DFT results

stannite CdCu₂GeSe₄, Cr_Cd, 1 of 4 replaced / r2SCAN meta-GGA / net μ_spin per cell: 4 Bohr magnetons / largest single-site spin moment (m_max): 3.684 Bohr magnetons
SnPdPt₆ in P4/mmm, tetragonal, Cd_Sn, 1 of 4 replaced / SG4 / density of electronic states g(E) within roughly 0.4 eV on either side of the Fermi level: 1.028 states/eV per atom
Sc5As2Se2 in Cmce, Y substituting for Sc (next to 4 As and 2 Se), 1 in 20 / PET-OMAD-S (machine-learned potential) / substitution energy E_sub: 0.51 eV
RbSe in P31m, trigonal, Te_Se (site 2 of 2), 1 of 18 replaced / HSE06 hybrid DFT / calculated largest Eg near the Fermi energy: 1.891 eV / calculated HOMO-LUMO gap: 1.891 eV
ZrTl₂Br₆ in R3̄, rhombohedral, free-standing 2D crystal, 1 ML / HISS+SOC / calculated minimum direct band gap: 4.134 eV
Ga₃NP₂ in R3, rhombohedral, V_P⁰ (site 1 of 2), 24-atom host supercell / r2SCAN meta-GGA / average outward displacement of the defect's nearest neighbors: -0.264 Å / largest host-atom relaxation distance: 0.674 Å
high-temperature Ru₂Ge₃ / PBEsol+DMFT / max. long-lived d moment (PM state): 0.024 Bohr magnetons / largest instantaneous d-shell magnetic moment: 1.459 Bohr magnetons
Pt₂Co₃Fe₅ in P4/mmm, tetragonal, (101)-oriented surface, 10.8 Å thick / HSE06 hybrid DFT / work function φ: 4.21 eV
ordered In₀.₅Al₀.₅As in P3m1, trigonal, (112̄0)-oriented surface, 4.1 Å thick / PET-MAD-S 1.6 (machine-learned potential) / γ_surf: 0.52 J/m²
Cr₅W in C2/m, monoclinic, (100)-oriented surface, 8.6 Å thick / r2SCAN meta-GGA / density of electronic states g(E) within roughly 0.2 eV on either side of the Fermi level: 0.844 states/eV per atom
AlCoNb in Pnma, orthorhombic / MS0 / density of electronic states g(E) within roughly 0.4 eV on either side of the Fermi level: 0.718 states/eV per atom
Rh₂CaGe₂ in P4/nmm, tetragonal, V_Ca⁰, pure-element reservoirs, 30-atom supercell / r2SCAN meta-GGA / ΔEf: 3.41 eV
ordered K₀.₅Na₀.₅C in Pnma, orthorhombic / r2SCAN meta-GGA / calculated band gap: 4.45 eV
KZnP, (11-20) film, about 8 Å thick, with Rb for the outermost K / DFT-LDA / calculated minimum direct band gap: 1.083 eV
NiIrSi in F4̄3m, cubic, (110)-oriented surface, 15.4 Å thick / r2SCAN+rVV10 / density of electronic states g(E) within roughly 0.2 eV on either side of the Fermi level: 0.501 states/eV per atom
VSe2 in P-6m2, sheet, 3 layers / DFT-LDA / work function φ: 5.80 eV [measured: VSe2 (P-3m1): work function 5 eV (film, 1 layer, 300 K, synchrotron photoemission)]
TaCrN in P31m, C substituting for N (site 2 of 2), 1 in 9 / rev-vdW-DF2 (remark: doubtful: it includes the strain energy of another functional's geometry) / substitution energy E_sub: 1.11 eV
D024 Pt₃Ti in P6₃/mmc, hexagonal, W_Ti (site 1 of 2), 1 of 8 replaced / r2SCAN+SOC (remark: doubtful: it includes the strain energy of another functional's geometry) / substitution energy E_sub: 2.95 eV
InPt₂Y in P2₁/m, monoclinic, (010)-oriented surface, 4.4 Å thick / HSE06 hybrid DFT (remark: doubtful: it includes the strain energy of another functional's geometry) / γ_surf: 1.09 J/m²
PdFr₂Br₆ in Fm3̄m, cubic / DD-r2SCANH / calculated largest Eg near the Fermi energy: 2.621 eV / calculated HOMO-LUMO gap: 2.621 eV
AgCsCl₃ in I4/mmm, tetragonal, Ag_Cl⁰ (5-fold site), 40-atom host supercell / r2SCAN+SOC / density of electronic states g(E) within roughly 0.4 eV on either side of the Fermi level: 0.247 states/eV per atom
RuCoYGe₂ in I4̄m2, tetragonal, As_Ge, 10% As doping / r2SCAN+SOC / density of electronic states g(E) within roughly 0.4 eV on either side of the Fermi level: 0.434 states/eV per atom
Ti2Mo3 in C2/m, (100) surface, 6.3 Å film / DFT (PBEsol) / work function φ: 3.43 eV
ordered In₀.₂₅Ga₀.₇₅Te₀.₇₅Se₀.₂₅ in P3m1, trigonal, Bi_Se, 1 of 4 replaced / PBEsol+D3 (remark: doubtful) / net μ_spin per cell: 0.421 Bohr magnetons / largest single-site spin moment (m_max): 0.023 Bohr magnetons
Al₄AgCu₃Co₂ in Amm2, orthorhombic / EAM (force field) / mean atomic volume: 14.3 Å³/atom
SbS₂ in C2/m, monoclinic, free-standing 2D crystal, N = 2 layers / r2SCAN+D4 / electron affinity (EA): 3.49 eV
PbTe₂ in Pa3̄, cubic, (001)-oriented surface, 3.8 Å thick / HSE06 hybrid DFT (remark: doubtful) / work function φ: 4.14 eV
NbNiP₂ in P6₃/mmc, hexagonal, (112̄0)-oriented surface, 8.4 Å thick / DFT (PBEsol) / γ_surf: 2.17 J/m²
ZnRhRuTi, thin film exposing the (110) face, ~9 Å thick, outermost Rh replaced by Ag / HSE06 hybrid DFT / calculated band gap: 0.00 eV
Ni₂Pt₃Co in C2/m, monoclinic / r2SCAN meta-GGA / density of electronic states g(E) within roughly 0.2 eV on either side of the Fermi level: 0.904 states/eV per atom / near-EF spin polarization: -64.85 % / largest single-site spin moment (m_max): 2.155 Bohr magnetons
Zn₆S₅Se in P31m, trigonal, V_S⁰ (site 1 of 2), 36-atom host supercell / HSE06 hybrid DFT / calculated largest Eg near the Fermi energy: 2.901 eV / calculated HOMO-LUMO gap: 2.901 eV
Nb3Ru in P4/mmm, neutral Ru-on-Nb antisite (next to 4 Nb and 4 Ru), 32-atom cell, Ru-rich / HSE06 hybrid DFT (remark: doubtful: it includes the strain energy of another functional's geometry) / ΔEf: 0.60 eV